DFT results

(001)-oriented TaNb2C3 surface in I4/mmm, film 20.2 angstroms in thickness / WC / DOS near E_F (about ±0.2 eV): 0.327 states/eV per atom
(010)-oriented h-TiAl2 surface, film 18.1 angstroms in thickness / WC / DOS near E_F (about ±0.2 eV): 0.456 states/eV per atom
(110)-oriented Co2GaAl surface in P4/mmm, film 4.1 angstroms in thickness / GGA-PBE / E_vac − E_F: 4.7 eV
Ti2MoAl in Fm-3m / GGA-PBEsol / unit-cell parameter a: 6.285 Å / density: 5.851 g cm⁻³ / average nearest-neighbor distance: 2.721 Å / closest atom–atom distance: 2.721 Å
PdNb2S3Se3 in Cm, 2D sheet, 1L / PBE+D3(BJ) (remark: doubtful) / E_vac − E_F: 5.3 eV
Cu2BrCl in Cm / DFT-LDA (remark: doubtful: it includes the strain energy of another functional's geometry) / formation energy from the elements: -0.4 eV/atom
PbBr2 in P3m1, sheet, 4 layers / r²SCAN+rVV10 (remark: doubtful) / EA: 4.2 eV
SnSi4C5 in Cm, neutral vacant Si site (site 3 of 4), 30-atom supercell / HSE06+D3(BJ) / calculated E_gap (HOMO-LUMO): 0.962 eV / maximum local spin moment: 0.367 μB
(11-20)-oriented hexagonal molybdenum phosphide surface, film 9.6 angstroms in thickness / GGA-PBE / E_vac − E_F: 4.6 eV
(110)-oriented chromium tantalate surface in I41md, film 7.0 angstroms in thickness / r²SCAN+rVV10 / calculated band gap: 1.7 eV; vs experiment: bulk CrTaO4 (alloy, P42/mnm): band gap 2.82 eV (UV-vis diffuse reflectance)
(100)-oriented Pb4Se3Te surface in C2/m, film 21.4 angstroms in thickness / r2SCAN meta-GGA / EA: 4.5 eV
(010)-oriented SnGeS2 surface in Cm, film 7.7 angstroms in thickness / HSE06@PBE / calculated band gap: 1.2 eV
(10-10)-oriented diplatinum silicide surface in P-62m, film 16.9 angstroms in thickness / r2SCAN meta-GGA / average nearest-neighbor distance: 2.409 Å / z_max − z_min of the slab's atomic positions: 15.14 Å / closest atom–atom distance: 2.290 Å
SrCaTe2 in P4/mmm, (110) surface, 12.9 Å film / PBEsol+D3(BJ) / surface energy γ: 0.6 J/m2
wurtzite CdTe in P63mc, (10-10) surface, 4.0 Å film / HSE06@PBE / EA: 3.2 eV; vs experiment: CdTe (cubic, F-43m): electron affinity 4.4 eV
TaWMo2 in Fm-3m, (110) surface, 4.5 Å film / GGA-PBEsol / E_vac − E_F: 4.5 eV
Pb4HfZrTi2O12 in I4mm / GGA-PBEsol / density: 8.588 g cm⁻³ / average nearest-neighbor distance: 2.040 Å / unit-cell parameter a: 7.965 Å / cell length c: 8.449 Å / average bond length from Zr to its 6 closest atoms: 2.096 Å / average bond length from Hf to its 6 closest atoms: 2.078 Å
Li2MgMn3O8 in R-3m, neutral F interstitial, 28-atom supercell / r²SCAN+rVV10 / total magnetic moment per cell: 17 μB / maximum local spin moment: 2.540 μB
TaW in Pm-3m / GGA-PBE / unit-cell parameter a: 3.243 Å
Sb2SeTe2 in Cm, substitutional I on the Te site (site 4 of 4), I doping level: 25% / PBE+D3(BJ) / unit-cell parameter a: 19.59 Å / unit-cell parameter b: 4.130 Å / cell length c: 7.650 Å / mean dopant-site bond length (CN = 6): 3.225 Å / relative change in volume per atom: 3.227 %
Sc10InGaN12 in C2/m / HSE06 hybrid DFT / calculated band gap: 1.5 eV
CaZrSb2 in R-3m / PBE+rVV10L (remark: doubtful: it includes the strain energy of another functional's geometry) / formation energy from the elements: -0.8 eV/atom
Ge3Si3N8 in C2 / LAK / calculated largest energy gap near the Fermi level: 3.980 eV / calculated E_gap (HOMO-LUMO): 3.980 eV
TiVGe4 in F222, (110) surface, 6.4 Å film / r2SCAN meta-GGA (remark: doubtful: it includes the strain energy of another functional's geometry) / surface energy γ: 1.2 J/m2
AuBe in P213 / PET-MAD-S 1.6 (machine-learned potential) / average volume per atom: 13 A^3/atom; vs experiment: volume 12.71 Å³/atom (diffraction)
corundum vanadium trioxide in R-3c / GGA-PBEsol / unit-cell parameter a: 4.781 Å / cell length c: 14.24 Å; vs experiment: a = 4.949 Å (corundum)
(100)-oriented CoNiCu surface in Imm2, film 3.7 angstroms in thickness / GGA-PBEsol / total magnetic moment per atom: 0.9 μB/atom
zinc-blende CdS in F-43m, (110) surface, 10.3 Å film / r2SCAN meta-GGA / surface energy γ: 0.5 J/m2
(11-20)-oriented TaNbC2 surface in P-6m2, film 7.4 angstroms in thickness / GGA-PBEsol (remark: doubtful: it includes the strain energy of another functional's geometry) / surface energy γ: 2.5 J/m2
Ti2AlN MAX phase, neutral vacant Ti site, 32-atom supercell / GGA-PBE / DOS near E_F (about ±0.4 eV): 0.443 states/eV per atom
(100)-oriented ThRu2Ge2 surface in I4/mmm, film 8.5 angstroms in thickness / r²SCAN+rVV10 / E_vac − E_F: 4.3 eV
NiMoP2 in P63/mmc, (11-20) surface, 5.0 Å film / r2SCAN meta-GGA (remark: doubtful: it includes the strain energy of another functional's geometry) / surface energy γ: 2.0 J/m2